Calculated properties

Crystal & Symmetry & Case & expt. & Theory & Remark & Highest phonon wavenumber at q = 0 (without LO–TO splitting) [cm⁻¹] \\
\hline
tetragonal SnTaBa$_{2}$O$_{6}$ & P4/mmm & - & - & MACE-MPA-0 (machine-learned potential) & without LO-TO splitting & 554 \\
tetragonal hafnia & P4$_{2}$/nmc & - & HfO2 (P21/c): highest zone-centre phonon = 773 cm⁻¹ (Raman scattering) & optB88-vdW & without LO-TO splitting & 648 \\
Au3In5Sn3Sb & Amm2 & - & - & MACE-MPA-0 (machine-learned potential) & without LO-TO splitting & 128 \\
hexagonal MoTi$_{6}$Sc & P$\bar{6}$m2 & - & - & PET-OMAD-S (machine-learned potential) & without LO-TO splitting & 278 \\
ReO3-type tungsten(VI) oxide & - & +2% biaxial strain in the (001) plane & - & PET-OMat-S (machine-learned potential) & without LO-TO splitting & 602 \\
cubic Al$_{4}$SbAs$_{3}$ & P$\bar{4}$3m & +1.5% biaxial strain in the (001) plane & - & PBEsol & without LO-TO splitting & 377 \\
WMoSe4 & - & sheet, +1.5% uniaxial strain in its plane, at right angles to a shortest lattice vector & - & GFN1-xTB (tight binding) & without LO-TO splitting & 306 \\
monoclinic NiPt$_{2}$RuSi$_{4}$ & Pm & - & - & MACE-MPA-0 (machine-learned potential) & without LO-TO splitting & 391 \\
wurtzite boron nitride & - & - & BN (hexagonal, P63/mmc): highest zone-centre phonon = 1370 cm⁻¹ (Lorentz oscillator parameters from literature infrared data) & PET-OMat-S (machine-learned potential) & without LO-TO splitting & 1109 \\
cubic Ga$_{2}$PdLi & Fm$\bar{3}$m & +2.4% biaxial strain in the (001) plane & - & PET-MAD-S 1.6 (machine-learned potential) & without LO-TO splitting & 366 \\
cubic Al$_{2}$NiLi & Fm$\bar{3}$m & at 4 GPa & - & MACE-MPA-0 (machine-learned potential) & without LO-TO splitting & 505 \\
hexagonal-diamond germanium & P6$_{3}$/mmc & +1% uniaxial strain along [11-20] & unstrained Ge (4-layer polytype, P63/mmc): highest zone-centre phonon = 299 cm⁻¹ (powder, Raman) & PET-MAD-S 1.6 (machine-learned potential) & without LO-TO splitting & 289 \\